A-site-ordered perovskite Co2LaBaO6 (P4/mmm), +3% [001]/[110] shear strain by PET-OMat-S (machine-learned potential) → energy relative to the unstrained cell 3.160 meV/atom, shear stress 2.758 GPa
LiZnC12 (P6/mmm), -0.8% biaxial strain in the (11-20) plane by PBEsol → calculated band gap 0.0 eV
NiCo5Ge3Si3 (Imm2) by WC → density of states within about 0.4 eV of the Fermi level 0.687 states/eV per atom, spin polarisation near the Fermi level -26.01 %, largest spin moment on one atom 0.533 μB
Ga5InN6 (Cm), (001) biaxial strain, ε = +1.5% by PET-OMAD-S (machine-learned potential) → volume 12 Å³/atom
ordered CrI0.5Br2.5, two-dimensional crystal, under an in-plane biaxial strain of +1% by PBE → largest spin moment on one atom 2.913 μB
Al3N2P (Amm2) by PBE+D4 (remark: doubtful: it relaxed to a cell whose proportions differ from the given one's by over 8%) → electron effective mass 0.21 m_e
GaBSb2 (P3m1) by PBEsol → density of states within about 0.2 eV of the Fermi level 0.097 states/eV per atom
FeRuBi2O6 (R3), (0001) in-plane biaxial strain of -1.5%, no out-of-plane cell relaxation by PET-OMat-S (machine-learned potential) → energy relative to the unstrained cell 6.155 meV/atom, mean in-plane stress, positive in tension -5.146 GPa
CuLuS2 (P3m1) by PBEsol → volume 19 Å³/atom [measured: CuLuS2 (Pnma): volume 20.06 Å³/atom (diffraction)]
hexagonal MgCsCl3 (P6_3/mmc), (0001) biaxial strain, ε = -0.5% by PBE → volume 30 Å³/atom
TiSiGe (F222) by PBE → calculated band gap 0.0 eV
HfVCN (R3m), (0001) biaxial strain, ε = -1% by PBEsol → lattice constant a 3.045 Å, lattice constant c 15.03 Å, density 10.54 g/cm³, mean distance to the nearest neighbour 2.125 Å, shortest distance from Hf to its first shell of neighbours 2.210 Å, longest distance from Hf to its first shell of neighbours 2.217 Å